1. Mg2Cu4SiGeS6Se2 [Cm], at 5 GPa: HSE06 electron effective mass 0.31 electron masses
2. CdTaNO₂ [P4mm]: PBEsol formation energy -1.4 eV per atom
3. MgLuNi2P2 [P-3m1], on the lattice of MgLaNi2P2: r²SCAN bulk modulus 68 GPa
4. Gd₆UO₁₂ [R-3]: r2SCANh largest spin moment on one atom 6.775 μB
5. RaSnCl₆ [R-3]: PBEsol formation energy -1.6 eV per atom
6. CaSO [Imm2]: AM05 volume 18 Å³ per atom
7. SiHBr₃ [P6₃], P = 8 GPa: r2SCANh computed smallest direct gap 5.210 eV
8. Ba₂SeH₂ [I4/mmm]: PBEsol static dielectric constant 13
9. C₆H₁₁NO₂ [Pna2₁], P = 2 GPa: rVV10 volume 7 Å³ per atom
10. Ca₂PbBr₆ [P-31m]: PBEsol+D3(BJ) volume 31 Å³ per atom
11. Nb₃Co₈Pt [P3m1], P = 3 GPa: PBEsol magnetic moment 0.1 μB per atom
12. sodium manganese dioxide [P2/c], uniaxial strain ∥ [001]: +0.75%: r²SCAN largest spin moment on one atom 3.620 μB; vs experiment: unstrained NaMnO2 (C2/m): ordered moment = 2.92 μB (for Mn)
13. HfTiPt₃Ni₃ [Fmmm], P = 1.5 GPa: r²SCAN computed band gap 0.0 eV
14. HfSiO4 [F-43m], -1.2% uniaxial strain along [110]: G0W0+BSE binding energy of the lowest direct exciton 1.241 eV, refractive index at 589 nm with excitons 1.583
15. Mg₄Pd₃Cd [R-3m]: optPBE-vdW formation energy -0.6 eV per atom
16. Zr₂FeAl₃ [R-3m], all spins aligned parallel: LDA magnetic moment 0.2 μB per atom